DFT results

compound	symmetry	method	volume per atom [Å^3/atom]	expt.
Cu2SeS	Pna21	r²SCAN	18.6	-
DyNiTl	P-62m	r²SCAN	20.2	-
CoWSi	Pnma	r²SCAN	12.4	-
Nb4Zr2YGe2Si2	Immm	r²SCAN	19.0	-
LaAc2GaN3	Cmc21	r²SCAN	20.2	-
AsTeSe	C2/m	r2SCAN+rVV10	28.2	-
Al23Y11Ge2N36	P1	r2SCANh	12.3	-
Pd3LaCa4	I4/mcm	r²SCAN	26.7	-
Th2Pd6Be	Fm-3m	r²SCAN	17.7	-
Pb3Se2S	Pmmn	r2SCAN+rVV10	28.0	-
wollastonite (CaSiO3)	P-1	r²SCAN	13.2	volume = 13.36 Å³/atom (diffraction)
CdMg3O4	I4/mmm	r²SCAN	10.4	-
orthorhombic MgSiN2	Pna21	HSE	10.6	-
LiMgCuAl	I-4m2	r²SCAN	14.6	-
Nb3Ba2TlO10	Amm2	r²SCAN	15.4	-
Y4BaGe5	Cmcm	r²SCAN	26.0	-
PbHg26Cd6Se32	P-43m	r2SCAN+rVV10	29.2	-
cubic strontium manganite	-	HSE	10.8	SrMnO3 (P63/mmc): volume = 11.64 Å³/atom (diffraction)
Na22Ge8Se7	P-3	r²SCAN	26.2	-
TaBO4 (tantalum borate)	I41/a	r²SCAN	8.1	TaBO4 (I41/amd): volume = 8.82 Å³/atom (diffraction)
V5Zn3O15	P-1	r2SCAN+U	13.0	-
beta-indium monoselenide	-	r2SCAN+rVV10	29.4	-
Pt63K	Fm-3m	r²SCAN	15.4	-
Bi5Ag6Cs12ICl36	C2/m	HSEsol	30.9	-
Rb2UO2Cl4·2H2O	P-1	r2SCAN+rVV10	19.0	-
Pb12O17	P2/m	GGA-PBEsol	17.4	-
MgK3CsI6	R-3c	r²SCAN	44.3	-
Co2SeS3	P21	r²SCAN	14.8	-
FeAcO3	R-3c	r2SCAN+U	12.7	-
Ga8Co9Sb2	P4/mmm	r²SCAN	13.5	-
SnRu4Ti2Ge	P4/mmm	r²SCAN	14.5	-
GdNaGe28Te6Se24	Pm	r²SCAN	25.5	-